At the DFT-LDA level, Ag4Al3GaSe8 (P1) shows a computed energy gap of 0.91 eV.
At the DFT (PBEsol) level, Pt4PdNi5 (P4/mmm) shows a ΔHf of -0.06 eV/atom.
According to r2SCAN+SOC, Ti2V8GeSi5 (P1) has a density of states N(E) averaged over approximately EF ± 0.4 eV of 0.751 states/eV per atom.
According to HSE06 hybrid DFT, Al₃AsInP₃ (Cm) has a computed max. energy gap near EF of 2.170 eV and a computed E_gap (HOMO-LUMO) of 2.170 eV.
According to HSE06 hybrid DFT, a (0001) film of EuHg3 (about 8 Å thick, with Cd for the outermost Eu) (remark: doubtful: this k-mesh is coarse for a metal) has a vacuum work function of 3.74 eV.
At the r2SCAN meta-GGA level, cadmium replacing magnesium (12-fold site) in GeMg₂ (P4/nmm) (site fraction 1/16) shows a density of states N(E) averaged over approximately EF ± 0.4 eV of 0.227 states/eV per atom.
According to r2SCAN meta-GGA, I₄Na₃Tl (Cmmm) has a ΔHf of -1.41 eV/atom.
At the r2SCAN+rVV10 level, a neutral Pt vacancy (site 2 of 2) in TiSnPt2S8 (P3m1) (36-atom cell, from the pure elements) shows a defect formation energy of 5.07 eV.
At the DFT (PBEsol) level, titanium replacing indium (site 3 of 4) in In₄N₈ScY₃ (Cm) (site fraction 1/8) shows a substitution energy of -2.97 eV.
According to r2SCAN+D3(BJ), a neutral sulfur vacancy in SSe₂Y₂ (Cmcm) (30-atom supercell, referenced to the pure elements) has a defect formation energy of 4.92 eV.
At the DFT-LDA level, a neutral Zn vacancy (site 3 of 4) in Mg3RhZn8 (Cm) (36-atom cell) (remark: doubtful: a label or description may not fit the structure that was computed) shows a density of states N(E) averaged over approximately EF ± 0.4 eV of 0.268 states/eV per atom.
According to sX-LDA, a (112̄0)-oriented surface of FrLuS₂ (R3̄m) (film thickness 4.0 Å) has a computed min. direct gap of 3.191 eV.
At the r2SCAN meta-GGA level, AuBaCuP₄ (Fdd2) shows a volumetric mass density of 5.593 g cm⁻³, a mean distance to the closest neighbouring atom of 2.379 angstrom, an a-axis length of 6.372 angstrom, a cell length b of 8.768 angstrom, a c-axis length of 22.18 angstrom and an average distance between Au and its 2 nearest neighbours of 2.358 angstrom.
According to r2SCAN meta-GGA, a (100)-oriented surface of BaCuGa₃ (I4mm) (film thickness 6.6 Å) has a vacuum work function of 3.31 eV.
According to DFT (PBEsol), ordered Ga₀.₅Al₀.₅As (P3̄m1) has a density of states N(E) averaged over approximately EF ± 0.2 eV of 0.366 states/eV per atom and an average vF of 7.179 10⁵ m/s.
According to HSE06 hybrid DFT, a (010)-oriented surface of NbO₄Sc (C2/c) (film thickness 10.5 Å) (remark: doubtful: the cells may differ in a second way, such as a distortion that only some of them made, so their differences needn't come from the stated change) has a computed energy gap of 5.02 eV. In the lab, bulk NbO4Sc (monoclinic wolframite-type, P2/c) shows a band gap of 4.8 eV (powder, UV-vis diffuse reflectance).
At the r2SCAN meta-GGA level, a (101̄0)-oriented surface of AlCu₁₁ (P6̄2m) (film thickness 3.8 Å) shows a mean distance to the closest neighbouring atom of 2.442 angstrom, a geometric slab thickness excluding atomic radii of 2.432 angstrom and a separation of the closest pair of atoms of 2.393 angstrom.
According to PET-MAD-S 1.6 (machine-learned potential), a neutral Ti vacancy in Ti2TaNbC4 (R-3m) (32-atom cell, from the pure elements) has a defect formation energy of 6.84 eV.
According to DFT (PBEsol), K2ICl (P4/mmm) has a volume of 37.2 Å³/atom.
At the DFT (PBEsol) level, a neutral copper antisite on the niobium site in Cu₄NbPd (F4̄3m) (24-atom host supercell) shows a density of states N(E) averaged over approximately EF ± 0.4 eV of 0.497 states/eV per atom.
According to r2SCAN meta-GGA, the (101) surface of Hf2Ti4In2C (I4/mmm) (14.7 Å film) (remark: doubtful: the cells may differ in a second way, such as a distortion that only some of them made, so their differences needn't come from the stated change) has a surface formation energy of 1.73 J m⁻².
According to HSE12s, Ba2CaFeO6 (Fm-3m) has a computed energy gap of 0.00 eV.
At the r2SCAN meta-GGA level, a (110)-oriented surface of CoIrMo₂ (P4/mmm) (film thickness 7.6 Å) shows a mean distance to the closest neighbouring atom of 2.519 angstrom, a geometric slab thickness excluding atomic radii of 5.692 angstrom and a separation of the closest pair of atoms of 2.417 angstrom.
According to DFT (PBEsol), a neutral molybdenum vacancy in Mn₄MoV (F4̄3m) (24-atom host supercell) has a density of states N(E) averaged over approximately EF ± 0.4 eV of 1.365 states/eV per atom.